DFT-HSE06 gives PbCrTeO₆ (space group C2) a computed band gap of 1.8 eV.

DFT-HSE06 gives C₁₈H₃₂CuN₂O₁₆ (space group P1̄) a computed band gap of 4.4 eV.

DFT-HSE06 gives LiLa₂CuO₂Te₂ (space group P4̄m2) a computed band gap of 2.7 eV.

DFT-r2SCAN gives Hf2CoIrBi2 (space group Pm) a computed band gap of 0.5 eV.

DFT-HSE06 gives pyrite-type copper ditelluride a computed band gap of 0.0 eV. In the lab, it shows a band gap of 0 eV (a metal, no gap).

DFT-HSE06 predicts that KBiBeF₆ (space group P2₁/m) has a computed band gap of 6.9 eV.

DFT-HSE06 gives CuScW2O8 (space group C2/c) a computed band gap of 1.9 eV.

DFT-HSE06 predicts that CrSbO₄ (chromium antimonate) (space group Cmmm) has a computed band gap of 3.0 eV.

r2SCAN+rVV10 predicts that AuBi₂ (space group P3̄m1) has a computed band gap of 0.0 eV.

DFT-HSE06 gives Ag₂BiAsSe₄ (space group Imma) a computed band gap of 0.3 eV.

DFT-HSE06 gives CsKPuBr6 (space group P-31c) a computed band gap of 2.3 eV.

DFT-HSE06 predicts that Bi₂Sn₃Te₂S₄ (space group R3̄m) has a computed band gap of 0.3 eV.